* Si4C3Ge (Pmm2), +1% biaxial strain in the (001) plane: GGA-PBEsol (remark: without LO-TO splitting) highest-frequency Γ mode without LO–TO splitting 788 cm-1
* Mg3Cd2HgTe6 (P3m1): r²SCAN electron band mass 0.12 m0
* Sn4TiS4Se6 (P3m1), under 4 GPa: CHGNet 0.3.0+D3(BJ) (machine-learned potential) lowest zone-center optical phonon frequency (negative if imaginary) 11.60 cm-1
* lithium hexachlorozirconate (R-3): LDA (VWN) computed minimum direct energy gap 3.596 eV
* Mg2SnGeP4 (I-4): MS-B86bl (remark: doubtful: it includes the strain energy of another functional's geometry) formation enthalpy -0.34 eV atom⁻¹
* TaAgPtPd (I-4m2), on the lattice of TaRhPtPd: r²SCAN phonon-limited in-plane resistivity ρab at room temperature 49.43 μΩ cm, e-ph resistivity at room temperature (I ∥ c) 102.3 μΩ cm, electron-phonon coupling constant λ 0.915, 300 K electron mean free path 3.739 nm
* ordered Hf0.5Zr0.5O2 (I-4m2), biaxial ε∥ = +0.75%, (001) plane: vdW-DF-C09 average volume per atom 14.2 Å3/atom
* Cu (Fm-3m), +3.6% shear strain between [001] and [110]: HSE06 computed E_gap 0.00 eV; vs lab value: unstrained Cu (Fm-3m): band gap = 0 eV (a metal, no gap)